First-principles data

| compound | space group | case | method | remark | result | experiment |
|---|---|---|---|---|---|---|
| monoclinic ZrO2 | P21/c | B on O's site, site 4e at 0.43 0.17 0.66 | r²SCAN with HSE06 band edges | further charges may be stable | zero-phonon line for hole capture in charge state +1 3.48 eV; Franck-Condon shift d_FC for capture of a hole by a center of charge +1 0.82 eV; ⟨ħω⟩ (h⁺ capture, initial q = +1) 68 meV; lower bound on the HR factor for hole capture at charge +1 12.0; crossing-point barrier for nonradiative multiphonon hole capture by the center in charge state +1 2.15 eV; emission maximum assuming radiative hole capture by a center of charge +1 2.66 eV | - |
| hexagonal LaAuGe (0001) surface | P63mc, #186 | terminated by half a layer of La, with Au beneath | r2SCAN | - | E_vac − E_F 1.93 eV | - |
| tetragonal Sr2CaPd4Sb3 (001) surface | P-4m2, #115 | terminated by half a layer of Pd, with Sr beneath | r2SCAN | - | E_vac − E_F 3.10 eV | - |
| monoclinic SnPO3F (stannous monofluorophosphate) | P21/c, #14 | (010) surface, OF-terminated, with Sn beneath, from the bulk band edges | HSE06 | - | conduction band minimum below the vacuum level 2.42 eV | - |
| δ-gallium monoselenide | P63mc, #186 | - | r²SCAN+rVV10 | - | average volume per atom 24.6 Å^3/atom | volume = 24.41 Å³/atom (diffraction) |
| zircon-type ScPO4 | I41/amd | C on O's site | DD-RSH-CAM | further charges may be stable | (4+/2+) defect level above the top of the valence band 3.12 eV; (4+/2+) defect level below the bottom of the conduction band 5.75 eV; (2+/+) defect level above the top of the valence band 3.32 eV; (2+/+) defect level below the bottom of the conduction band 5.56 eV; (+/0) defect level above the top of the valence band 3.78 eV; (+/0) defect level below the bottom of the conduction band 5.09 eV | - |
| orthorhombic lanthanum dititanate | Cmc21, #36 | pair of La_Ti and Ti_La antisite defects, charge: 0 | r2SCAN | - | site-exchange energy for two neighboring atoms 3.45 eV | - |
| AgSnO(PO4) | C2/c | interstitial Ag | HSE06 | further charges may be stable | (+/0) defect level above the top of the valence band 3.14 eV; (+/0) defect level below the bottom of the conduction band 0.06 eV | - |
| orthorhombic BiSeBr (bismuth selenide bromide) | Pnma, #62 | (001) surface, Br-terminated, with Bi beneath, from the bulk band edges | r²SCAN+rVV10 | - | VBM depth below vacuum 6.70 eV | - |
| orthorhombic TaNiS5 (010) surface | Cmcm, #63 | S-terminated, with 4 S beneath | r²SCAN+rVV10 | - | E_vac − E_F 6.21 eV | - |
| tetragonal Sr2AuGa7 (112) surface | P4mm, #99 | terminated by 2 Ga, with Sr2Ga4 beneath | r2SCAN | - | E_vac − E_F 3.87 eV | - |
| rhombohedral CaMg3(CO3)4 | R32, #155 | pair of Ca_Mg and Mg_Ca antisite defects, charge: 0 | r2SCAN | - | site-exchange energy for two neighboring atoms 1.25 eV | - |
| orthorhombic Ba2MnS3 (001) surface | Pnma, #62 | Ba-terminated, with S beneath, from the bulk band edges | HSE06 | - | VBM depth below vacuum 4.38 eV | - |
| BeCN2 | I-4m2 | Sc on Be's site, in equilibrium with the phases into which the crystal would decompose | r²SCAN with HSE06 band edges | - | formation energy (E_F = E_g/2) 2.57 eV | - |
| hexagonal CaGa2P2 | P63/mmc, #194 | N incorporated on the P sublattice | r²SCAN with HSE06 band edges | - | (0/-) defect level above the top of the valence band 0.72 eV; (0/-) defect level below the bottom of the conduction band 0.04 eV | - |
| ZnGe0.75Sn0.25As2 | I-42d, #122 | configurationally random alloy | r²SCAN+rVV10 | - | average first-neighbour Sn–As interatomic distance 2.59 angstrom; average first-neighbour Ge–As interatomic distance 2.44 angstrom | - |